First-principles data

formula & space group & case & method & result & measured \\
\hline
hexagonal HfAlC2 & No. 187 & - & r2SCAN & electronic density of states near the Fermi level (within about 0.2 eV) 0.610 states/eV per atom; average vF 4.127 10⁵ m/s & - \\
fcc Cu & - & biaxially strained by -2.25% in the (001) plane, cell otherwise fixed & r2SCAN & electronic density of states near the Fermi level (within about 0.2 eV) 0.277 states/eV per atom; average vF 11.54 10⁵ m/s; direction-averaged Drude plasma frequency 9.487 eV; Drude plasma frequency for light polarized in the basal plane 9.482 eV; Drude plasma energy ħω_p along the c axis 9.498 eV; orientationally averaged ρλ figure of merit 6.355 10⁻¹⁶ Ω m² & unstrained Cu (Fm-3m): plasma energy 8.8 eV (Drude fit to optical data), plasma energy 8.76 eV (Drude fit to optical data), plasma energy 9 eV (approximate, Drude plasma energy) \\
AgCu2Sb & P-6m2 & on the lattice of InCu2Sb & r2SCAN & electronic density of states near the Fermi level (within about 0.2 eV) 0.467 states/eV per atom; average vF 8.201 10⁵ m/s; direction-averaged Drude plasma frequency 7.130 eV; Drude plasma frequency for light polarized in the basal plane 7.102 eV; Drude plasma energy ħω_p along the c axis 7.185 eV; orientationally averaged ρλ figure of merit 8.844 10⁻¹⁶ Ω m² & - \\
rock-salt ScP & - & - & LDA & electronic density of states near the Fermi level (within about 0.2 eV) 0.136 states/eV per atom; direction-averaged Drude plasma frequency 3.362 eV; orientationally averaged ρλ figure of merit 33.04 10⁻¹⁶ Ω m² & - \\
perovskite-type InSc3B & - & - & PBEsol & electronic density of states near the Fermi level (within about 0.2 eV) 0.947 states/eV per atom; direction-averaged Drude plasma frequency 2.596 eV; orientationally averaged ρλ figure of merit 17.35 10⁻¹⁶ Ω m² & - \\
trigonal WTaC & No. 156 & - & BLYP+SOC & electronic density of states near the Fermi level (within about 0.2 eV) 0.368 states/eV per atom; average vF 5.926 10⁵ m/s & - \\
CoAl & Pm-3m & on the lattice of IrAl & PBEsol & electronic density of states near the Fermi level (within about 0.2 eV) 0.724 states/eV per atom; average vF 2.520 10⁵ m/s; maximum local spin moment 0.002 Bohr magnetons & - \\
PbAlGeH & P3m1 & - & revPBE & electronic density of states near the Fermi level (within about 0.2 eV) 0.131 states/eV per atom & - \\
cubic ordered IrGe0.5Si0.5 & No. 225 & - & LDA & electronic density of states near the Fermi level (within about 0.2 eV) 1.146 states/eV per atom; average vF 3.220 10⁵ m/s; maximum local spin moment 0.001 Bohr magnetons & - \\
TiRuGe & P4/nmm & - & PBEsol & electronic density of states near the Fermi level (within about 0.2 eV) 0.447 states/eV per atom; arithmetic mean of the Voigt and Reuss shear moduli 49.38 GPa; Young's modulus (Voigt–Reuss–Hill average) 133.2 GPa; C11 200.6 GPa; C12 95.70 GPa; C13 119.9 GPa & - \\
rhombohedral ordered AlSb0.5P0.5 & No. 166 & - & r2SCAN & electronic density of states near the Fermi level (within about 0.2 eV) 0.332 states/eV per atom; average vF 9.022 10⁵ m/s; direction-averaged Drude plasma frequency 6.386 eV; Drude plasma frequency for light polarized in the basal plane 6.685 eV; Drude plasma energy ħω_p along the c axis 5.742 eV; orientationally averaged ρλ figure of merit 12.35 10⁻¹⁶ Ω m² & - \\
γ-MoC & No. 187 & +1.5% strain applied along the [11-20] axis & r2SCAN & electronic density of states near the Fermi level (within about 0.2 eV) 0.199 states/eV per atom; average vF 5.759 10⁵ m/s; direction-averaged Drude plasma frequency 4.157 eV; orientationally averaged ρλ figure of merit 17.25 10⁻¹⁶ Ω m²; energy relative to the unstrained structure 3.999 meV/atom; uniaxial tensile stress (negative in compression) 7.993 GPa & - \\